Crystal; Symmetry; Case; Method; Remark; Result; experimental value
Li4V3OF11; #1; -; r2SCAN+U; -; "MFP above which phonons contribute half of κL at 300 K from the Boltzmann transport equation with r²SCAN+U 13.7 nm; r2SCAN+U BTE 4ph share of heat-carrying phonon scattering at T = 300 K 16.0 %; r2SCAN+U lattice thermal conductivity at 300 K for a grain size of 50 nm, normalized to the bulk value 83.1 %"; -
Fe8Al3; R-3m; (11-20) surface; r2SCAN; -; work function φ 4.72 eV; -
ZnIn2Te4; I-4; temperature: 600, bands: hse06, carriers: holes, doping: 19; strained cells' stresses (r2SCAN); -; longitudinal elastic modulus (AMSET input) 51 GPa; -
strontium titanium nitride (Sr5Ti2N6); #15; (11-1) face; r2SCAN+rVV10; -; surface energy γ 0.94 J m⁻²; -
BeCdGe2As4; #82; -; r2SCAN; -; "lattice thermal conductivity κa at 300 K from r2SCAN BTE calculations 15.33 W/(m K); BTE-calculated b-direction phonon thermal conductivity κph at 300 K in r2SCAN 15.33 W/(m K); c-axis lattice thermal conductivity at 300 K from the Boltzmann transport equation with r2SCAN 12.16 W/(m K); r2SCAN BTE mean free path Λ50 at 50% thermal conductivity accumulation at 300 K 289.5 nm; average LTC at 300 K excluding isotope scattering, from r2SCAN Boltzmann transport calculations 14.83 W/(m K); fractional four-phonon contribution to the inverse lifetime of heat-carrying phonons at 300 K from Boltzmann transport theory at the r2SCAN level 9.4 %"; -
Zn(N3)2; #14; -; r2SCAN; -; clamped-ion permittivity ε∞ computed with the r2SCAN functional 3.03; -
(11-22)-oriented intermetallic Hf5Sn3 surface; #193; -; r2SCAN+rVV10; -; surface energy γ 1.82 J m⁻²; -
intermetallic Pt3CuZn4; #139; -; r2SCAN; -; incompressibility 179 GPa; -
Ga8O5(BO4)(BO3)3; Cm; -; r2SCAN; -; theoretical Kane energy at the minimum direct band gap 0.06 eV; -
hexagonal La2O3; P-3m1; -; r2SCAN; -; clamped-ion permittivity ε∞ computed with the r2SCAN functional 4.47; electronic permittivity = 4 (from refractive index squared)
B2 ScCu; #221; -; r2SCAN+rVV10; -; mean atomic volume 16.8 Å^3/atom; volume = 17.26 Å³/atom (diffraction)
B2 ScRh; -; -; r2SCAN; -; "crystal density 7.42 g/cm^3; energy relative to the most stable decomposition products -132 meV per atom; E_coh 5.81 eV/atom; electronic density of states at the Fermi level N(EF) 0.27 per eV per atom"; -
CdZnGe2P4; #82; -; r2SCAN+rVV10, from the elastic constants; -; "vL (polycrystal) 5.67 km s⁻¹; shear-wave speed in the polycrystal 3.22 km s⁻¹; elastic Debye temperature 383 K"; -
MgZnS2; P-4m2; -; r2SCAN; -; theoretical Kane energy at the minimum direct band gap 10.14 eV; -
half-Heusler HfRhSb; -; -; HSE06; -; formation energy -1.21 eV/atom; -
K2La2O(BO3)2; P21/c; -; r2SCAN; -; incompressibility 81 GPa; -
scandium titanium oxide (Sc2TiO5); #36; -; r2SCANh; -; εs 17.6; -
Zn2PBr; I-42d; -; HSE06; -; theoretical bandgap 2.74 eV; -
Co6Si2B; #189; -; r2SCAN; -; incompressibility 230 GPa; -
Cu2BeSiTe4; #121; -; HSEsol; -; theoretical bandgap 0.87 eV; -
ordered Mg0.8Cd0.2S; #160; -; HSE06; -; magnetization M 0.00 μ_B/atom; -
scandium tantalum oxide (ScTa3O9); #11; (10-2) face; r2SCAN; -; ionization potential (IP) 7.23 eV; -
calcium beryllium oxide (Ca12Be17O29); #216; -; DD-RSH-CAM; -; theoretical bandgap 7.26 eV; -
(10-1)-oriented β-LiErO2 surface; -; -; r2SCAN; 4f levels left out; ionization potential (IP) 5.25 eV; -
bcc Ba; -; -; r2SCAN; -; magnetization M 0.00 μ_B/atom; -
Sc2Cu5Zn2Ga; R-3m; no spin; r2SCAN; -; formation energy -0.26 eV/atom; -
BaSrPtZn; R3m; -; r2SCAN; -; formation energy -0.63 eV/atom; -
ordered Ge0.75Si0.25O2; #154; -; r2SCAN; -; magnetization M 0.00 μ_B/atom; -
AlSb; F-43m; -; HSE06 with spin-orbit coupling; -; "minimum direct gap minus fundamental gap from HSE06 with spin-orbit coupling 0.56 eV; Eg(HSE06) − Eg(HSE06+SOC) 0.23 eV"; -
intermetallic Ca3Al; #221; -; r2SCAN; -; incompressibility 26 GPa; -
spinel CuCr2S4; -; -; r2SCAN; -; formation energy -0.89 eV/atom; -
zirconium nickel antimonide (Zr6NiSb2); #189; -; r2SCAN; -; "crystal density 7.34 g/cm^3; energy relative to the most stable decomposition products -46 meV per atom; E_coh 5.53 eV/atom; electronic density of states at the Fermi level N(EF) 0.73 per eV per atom"; -